First-principles data

r²SCAN+rVV10 run on CuPt-ordered GaAlAs2 (space group R3m) (remark: doubtful: it includes the strain energy of another functional's geometry) finished: heat of formation = -0.52 eV atom⁻¹
GGA-PBEsol run on Ag5CuSn2 (space group Pm, no. 6), +1.6% biaxial strain parallel to (001) finished: atomic volume = 17.7 Å³ per atom
r²SCAN+D3(BJ) run on alpha-AgF2 (space group Pbca) finished: a = 5.206 Å, cell parameter along the b axis = 5.645 Å, mass density = 5.926 g/cm^3, mean nearest-neighbor separation = 2.085 Å, minimum first-shell distance around Ag = 2.085 Å, first-shell Ag bond distance (max.) = 2.092 Å; vs expt.: a = 5.073, b = 5.529, c = 5.813 Å (diffraction, on the paper's own axes), density 5.942 g/cm³ (orthorhombic)
GGA-PBE run on Pb2NbTiO6 (space group P4/mmm) finished: atomic volume = 13.1 Å³ per atom
PBE0@PBE run on AlSe, sheet finished: VBM depth below vacuum = 6.63 eV
MACE-MPA-0 (machine-learned potential) run on Ti3Al (space group P63/mmc, no. 194), -2.25% biaxial strain parallel to (0001) (remark: without LO-TO splitting) finished: maximum zone-center phonon frequency (no LO-TO splitting) = 284 1/cm
PBE+D3(BJ) run on Ca4Bi2O (space group I4/mmm), +1.5% uniaxial strain along [001] finished: elastic strain energy = 1.406 meV atom⁻¹, uniaxial stress (tension positive) = 1.118 GPa
WC run on PtCuAl2 (space group P4mm) (remark: doubtful: it includes the strain energy of another functional's geometry) finished: heat of formation = -0.56 eV atom⁻¹